We ran PBE on a sheet of B$_{4}$PN$_{3}$ and found that its highest Gamma-point phonon wavenumber of the calculated cell is 1250 cm⁻¹.
We ran PBE on NaH (I4/mmm) (under +1% of biaxial strain in the (001) plane) and found that its calculated maximum gap around the Fermi energy is 3.729 eV and its calculated HOMO-LUMO gap is 3.729 eV.
When ordered NiGe$_{0.5}$Si$_{0.5}$ (P2$_{1}$/m) is calculated with PET-OMat-S (machine-learned potential) (remark: without LO-TO splitting), the ω$_{max}$(Γ) is 375 cm⁻¹.
We ran LDA on the (001) surface of rock-salt ZrN (Fm-3m) (13.7 Å film) and found that its density of states N(E) averaged over approximately E$_{F}$ ± 0.2 eV is 0.287 states/eV per atom.
When ordered Hf$_{0.5}$Zr$_{0.5}$Br$_{1.5}$Cl$_{2.5}$ (P1) is calculated with optB88-vdW (remark: doubtful), the electron band mass is 5.03 m_0.
When the (11-20) surface of GaAl3N4 (P3m1) (7.8 Å film) is calculated with PBE0@PBE, the ionization potential is 6.9 eV.
We ran PET-MAD-S 1.6+D3(BJ) (machine-learned potential) on SnGeSSe3 (Pm) and found that its formation enthalpy is -0.3 eV/atom.
We ran PBE on the L11 NiCu (11-20) surface (3.8 Å thick layer) and found that its mean NN distance is 2.408 Å, its vertical distance between the film's topmost and bottommost nuclei is 2.474 Å and its shortest interatomic contact is 2.287 Å.
When m-ZrO$_{2}$ is calculated with HSE06@PBE, the calculated VBM–CBM gap is 5.6 eV. As measured, it has a band gap of 5.3 eV.
When ordered Hf$_{0.25}$Zr$_{0.75}$N (C2/m) is calculated with PBEsol, the density of states N(E) averaged over approximately E$_{F}$ ± 0.4 eV is 0.322 states/eV per atom.
When an antimony dopant on a titanium site in macedonite (PbTiO$_{3}$) (1-in-8 doping, with +2% equibiaxial strain parallel to (001)) is calculated with HSEsol (remark: doubtful: the step to a band edge, which was taken from another method's bands, may not hold here), the calculated HOMO-LUMO gap is 0.135 eV.
We ran r2SCAN on Ti$_{8}$C$_{5}$ (R-3m) and found that its density of states N(E) averaged over approximately E$_{F}$ ± 0.4 eV is 0.465 states/eV per atom.
When the AlSb (110) surface (6.6 Å thick layer) is calculated with PBE, the electron affinity χ is 4.8 eV. Experimentally, the (110) surface of AlSb (F-43m) has an electron affinity of 3.6 eV ((110) face, photoelectric threshold minus the band gap).
We ran PET-MAD-S 1.6 (machine-learned potential) on IrPt (R-3m) and found that its formation enthalpy is 0.1 eV/atom.
When TiNbN$_{2}$ (P-6m2) is calculated with SevenNet-0 (machine-learned potential), the modulus of rigidity (Hill average) is 141.7 GPa, the E$_{VRH}$ is 370.3 GPa, the C11 is 520.5 GPa, the C12 is 258.6 GPa, the C13 is 157.7 GPa and the C33 is 693.5 GPa.
When Zn$_{2}$LaCAs (P4mm) is calculated with PBE, the atomic volume is 19 Å3/atom.
We ran r2SCAN on cubic Laves phase HfMo$_{2}$ and found that its density of states N(E) averaged over approximately E$_{F}$ ± 0.4 eV is 0.513 states/eV per atom.
We ran PBEsol on neutral antisite gallium on the arsenic sublattice in Ga$_{3}$P$_{2}$As (Imm2) (30-site supercell) and found that its mean radial shift ⟨Δr⟩ of the defect's first neighbours (negative if inward) is -0.009 Å and its largest atomic shift in the host crystal is 0.112 Å.
We ran PBEsol on a sheet of In3Ga5Se8 and found that its ionization potential is 6.0 eV.
When a boron dopant on a silicon site in Zr$_{3}$Si$_{3}$N$_{8}$ (R3) (substitution level 1/6) is calculated with SevenNet-0 (machine-learned potential), the energy of substitution is 0.6 eV.
We ran PBE on 3C-SiC and found that its mixing energy relative to C and Si in the Fd-3m structure is -244.7 meV atom⁻¹.
We ran PBE on CrSi (P2$_{1}$3) (remark: doubtful: it includes the strain energy of another functional's geometry) and found that its formation enthalpy is -0.2 eV/atom. In the lab, it shows a formation enthalpy of -15 kcal/mol (298 K).
When ordered In$_{0.25}$Ga$_{0.5}$Al$_{0.25}$Sb$_{0.75}$As$_{0.25}$ (Cm) is calculated with PBE (remark: doubtful), the Debye temperature from elastic constants is 242.2 K.
When ordered Al$_{0.25}$Ga$_{0.75}$As (Pm-3m) is calculated with PBEsol, the enthalpy of mixing ΔH$_{mix}$ from the Fm-3m end members AlAs and GaAs is 4.851 meV atom⁻¹.